When Y3TiO6 in R3 is calculated with r2SCAN+D3(BJ)-ATM, the net magnetization is 0.10 Bohr magnetons per atom.
When ScFe2AlO6 in P4/mmm is calculated with HSEsol, the net magnetization is 0.80 Bohr magnetons per atom.
When RbV4O9 in #40 is calculated with r2SCAN meta-GGA, the net magnetization is 0.21 Bohr magnetons per atom.
When PuPd2Si2 in #139 is calculated with LDA (VWN), the net magnetization is 0.00 Bohr magnetons per atom.
When C8H12Cl4N4O2V2 in #2 (at p = 1 GPa) is calculated with LDA+U, the net magnetization is 0.06 Bohr magnetons per atom.
We ran OFR2 on FeNi2Se4 in C2/m (spins up-up-down) and found that its net magnetization is 0.03 Bohr magnetons per atom.
When Zr4CrC2N3 in I4mm is calculated with DFT (PBEsol) (remark: not the ground state), the net magnetization is 0.20 Bohr magnetons per atom.
When Cu2FeAlO4 in #149 is calculated with DFT (PBEsol) (remark: doubtful: the cell isn't fully relaxed), the net magnetization is 0.17 Bohr magnetons per atom.
We ran Hartree-Fock on RbKMnF6 in #216 (parallel spins) and found that its net magnetization is 0.33 Bohr magnetons per atom.
We ran optPBE-vdW on cubic perovskite BaFeO3 (ε_[111] = -1.2%, uniaxial) and found that its net magnetization is 0.70 Bohr magnetons per atom. Experiment gives unstrained BaFeO3 (cubic perovskite, Pm-3m) a saturation moment per atom of 0.7 μB (powder, in a saturating field, magnetisation).
We ran r2SCAN meta-GGA on LaMnNP in #129 (+3% equibiaxial strain in (001), other strain components zero) and found that its net magnetization is 0.47 Bohr magnetons per atom.
When VCu8 in #139 (ε_[001] = +3%, uniaxial) is calculated with r2SCAN meta-GGA (remark: not the ground state), the net magnetization is 0.31 Bohr magnetons per atom.
When VPd4Au3 in #69 (-3% equibiaxial strain in (001), other strain components zero) is calculated with DFT (PBEsol), the net magnetization is 0.00 Bohr magnetons per atom.
We ran DFT (PBEsol) on BaFePtO6 in #163 (keeping the BaRuPtO6 lattice) and found that its net magnetization is 0.24 Bohr magnetons per atom.
When MnNi3Al2 in #164 is calculated with r2SCAN meta-GGA, the net magnetization is 0.77 Bohr magnetons per atom.
We ran DFT (PBEsol) on Fe6Si in #166 (at p = 2.5 GPa) and found that its net magnetization is 1.65 Bohr magnetons per atom.